crystal  symmetry  case  experiment  functional  remark  result
CaGa2SnO6  R-3  at 3 GPa  -  GGA-PBEsol  -  lowest optical phonon frequency at Γ (imaginary shown as negative) 125.9 1/cm; ε∞ (isotropic average) 3.586; n∞ (orientational average) 1.894; birefringence Δn (ne − no) -0.198
rhombohedral ordered PtP1.75Sb0.25  R3  -  -  LDA  -  CBM effective mass 0.20 m_e
δ-WN  P-6m2  -  volume 10.23 Å³/atom (diffraction)  CHGNet 0.3.0 (machine-learned potential)  -  mean atomic volume 10.4 Å3/atom
monoclinic ordered PtSSe0.5Te0.5  Pm  -  -  vdW-DF  doubtful: it includes the strain energy of another functional's geometry  E_form -0.19 eV per atom
tetragonal Sn10NiCo4  I4/mmm  -  -  SevenNet-l3i5 (machine-learned potential)  -  elastic stiffness coefficient c44 17.83 GPa; Poisson's ratio (Hill) 0.358; speed of sound (longitudinal, polycrystalline) 3.694 km s⁻¹; transverse acoustic velocity vT in polycrystalline form 1.737 km s⁻¹; elastic-constant Debye temperature TD 212.6 K
hexagonal AlBN2  P-6m2  at 2 GPa  -  rVV10  -  a 2.871 Å; c-axis length 6.650 Å; theoretical density 2.302 g cm⁻³; average distance from each atom to its closest neighbor 1.657 Å; smallest first-neighbour distance of aluminum 1.657 Å; largest Al–ligand distance in the first coordination shell 1.657 Å
orthorhombic Zr5MgBa4O15  Cmmm  -  -  GGA-PBE  -  theoretical electronic band gap 2.79 eV
monoclinic NbYO4  P21  +2.25% [001] uniaxial strain, lateral dimensions fixed  -  GGA-PBEsol  -  CBM effective mass 1.86 m_e
PrSbTe  P4/nmm  -  -  GGA-PBE  -  mean atomic volume 29.7 Å3/atom
beta-SbO2  -  +3% [100] uniaxial strain, lateral dimensions fixed  -  PET-OMAD-S+D3(BJ) (machine-learned potential)  -  lowest optical phonon frequency at Γ (imaginary shown as negative) 75.56 1/cm
rhombohedral ordered Si2.5Ge0.5C2  R3m  -  -  revTPSS  doubtful: it includes the strain energy of another functional's geometry  E_form -0.11 eV per atom
rhombohedral FeBi2AlO6  R3  -  -  PET-OMat-S (machine-learned potential)  -  lowest optical phonon frequency at Γ (imaginary shown as negative) 82.32 1/cm
orthorhombic CuGe3Te4  Cmmm  -0.8% uniaxial deformation along [001]  -  CHGNet 0.3.0 (machine-learned potential)  -  energy difference ΔE with respect to the unstrained lattice 0.104 meV per atom; uniaxial stress (tension positive) -0.159 GPa
PbGe2Si5  R3m  -  -  GFN1-xTB (tight binding)  -  elastic stiffness coefficient c33 116.9 GPa; elastic stiffness coefficient c44 22.76 GPa
PtNi3HfSi  P3m1  -  -  GGA-PBE  -  DOS within ~0.4 eV of EF 0.661 states/eV per atom
tetragonal ordered AlAs0.5P0.5  P-4m2  -1.5% [110] uniaxial strain, lateral dimensions fixed  -  HSE  -  theoretical electronic band gap 1.99 eV
tetragonal AgI  P4/nmm  -  AgI (P63mc): highest zone-centre phonon 112 cm⁻¹ (nanostructure, Raman scattering)  optB88-vdW  without LO-TO splitting  highest Γ-point phonon frequency 117 1/cm
tetragonal Fe2PdPt  P4mm  -  -  WC  -  DOS within ~0.2 eV of EF 0.765 states/eV per atom; Fermi-surface average of vF 3.600 10⁵ m/s; spin polarization near EF -47.65 %; largest atomic spin magnetic moment 2.864 μ_B
B20 CoSi  -  -  highest zone-centre phonon 423.4 cm⁻¹ (B20 cubic, single crystal, 40 K, inelastic neutron scattering)  PET-MAD-S 1.6 (machine-learned potential)  without LO-TO splitting  highest Γ-point phonon frequency 440 1/cm
monoclinic ordered Sn0.125Si0.875  Cm  -  -  GGA-PBEsol  -  mean atomic volume 21.6 Å3/atom
trigonal Nb2SrBa3O9  P-3m1  (0001) plane strained biaxially by +3%  -  LDA  -  theoretical minimum direct band gap 2.694 eV
monoclinic GeSi3C3Sn  C2  -  -  GGA-PBEsol  doubtful: the gap is so narrow that the bands may be inverted  CBM effective mass 0.23 m_e
L10 PdFe  P4/mmm  ferromagnetic configuration  Fe0.5Pd0.5 (alloy, Fm-3m): saturation moment per atom 1.586 μB  GGA-PBE  -  magnetic moment per atom 1.65 μ_B/atom
LuCuNCl  P3m1  -  -  PET-OMat-S (machine-learned potential)  -  mean atomic volume 17.6 Å3/atom
monoclinic Y2GeSiO7  Cm  +3% uniaxial deformation along [001]  -  LDA  -  CBM effective mass 0.47 m_e
monoclinic Al3YIn4N8  Cm  -  -  GGA-PBE  -  theoretical density 5.466 g cm⁻³; average distance from each atom to its closest neighbor 2.012 Å; a 22.60 Å; lattice parameter b 3.418 Å; c-axis length 6.024 Å; β (conventional cell) 104.5 °
ilmenite-type ZnGeO3  R-3  -1% uniaxial deformation along [1-100]  -  rigid-ion Morse (force field)  -  mean atomic volume 9.7 Å3/atom
tetragonal V2Se8I  I422  +0.75% uniaxial deformation along [110]  -  GGA-PBE  -  mean atomic volume 27.3 Å3/atom
WSiC2  P63mc  -  -  SevenNet-0 (machine-learned potential)  -  elastic stiffness coefficient c44 35.19 GPa; Poisson's ratio (Hill) 0.391; speed of sound (longitudinal, polycrystalline) 5.984 km s⁻¹; transverse acoustic velocity vT in polycrystalline form 2.528 km s⁻¹; elastic-constant Debye temperature TD 376.1 K
MgO  F-43m  -  -  SevenNet-l3i5 (machine-learned potential)  -  relative energy (rocksalt phase = 0) 105.8 meV per atom
orthorhombic TiGeSi  Fdd2  (001) plane strained biaxially by +0.8%  -  PET-OMat-S (machine-learned potential)  -  mean atomic volume 15.4 Å3/atom
ZrSSe  -  sheet  -  PET-OMat-S (machine-learned potential)  without LO-TO splitting  highest Γ-point phonon frequency 313 1/cm